- cubic Laves phase LuAl$_{2}$, same cell size and shape as ScAl$_{2}$: PET-OMat-S (machine-learned potential) bulk modulus 109 GPa
- rhombohedral bismuth(III) selenide: PET-OMat-S+D3(BJ) (machine-learned potential) bulk modulus 39 GPa; vs measured: bulk modulus = 53 GPa (rhombohedral tetradymite, 300 K, high-pressure powder XRD)
- rock-salt InP (Fm-3m): GGA-PBEsol bulk modulus 86 GPa; vs measured: bulk modulus = 130 GPa (6-coordinate, high-pressure phase)
- TaW (No. 65): r2SCAN meta-GGA bulk modulus 255 GPa
- trichromium silicide (No. 225): SevenNet-l3i5 (machine-learned potential) bulk modulus 220 GPa
- cesium cadmium triiodide (No. 221): SevenNet-0 (machine-learned potential) bulk modulus 20 GPa
- Ti$_{2}$Ru$_{4}$NiAl$_{3}$ (No. 99): PET-OMat-S (machine-learned potential) bulk modulus 189 GPa
- TiIr$_{2}$Al (No. 123): GGA-PBE bulk modulus 229 GPa
- Ru$_{2}$Co$_{3}$Ni$_{3}$ (No. 115): SevenNet-l3i5 (machine-learned potential) bulk modulus 237 GPa
- Al$_{2}$B$_{3}$As$_{5}$ (No. 160): MACE-MPA-0 (machine-learned potential) bulk modulus 75 GPa
- cubic cadmium selenide (No. 216): GGA-PBEsol bulk modulus 52 GPa; vs measured: CdSe (P63mc): bulk modulus = 53.2 GPa (ultrasonics)
- boron phosphide (No. 194): rev-vdW-DF2 bulk modulus 73 GPa; vs measured: BP (zinc blende, F-43m): bulk modulus = 173 GPa (elastic measurements)
- Al$_{2}$PAs (No. 8): GFN1-xTB (tight binding) bulk modulus 69 GPa
- CsI (Pm-3m), on the lattice of TlI: r2SCAN meta-GGA bulk modulus 38 GPa; vs measured: unstrained CsI (phase not stated): bulk modulus = 12.4 GPa (295 K, cubic, from single-crystal elastic constants)
- GaLuO$_{3}$ (No. 148): r2SCAN+D4 bulk modulus 195 GPa
- Hf$_{4}$S$_{7}$Te (No. 160): MACE-MPA-0 (machine-learned potential) bulk modulus 38 GPa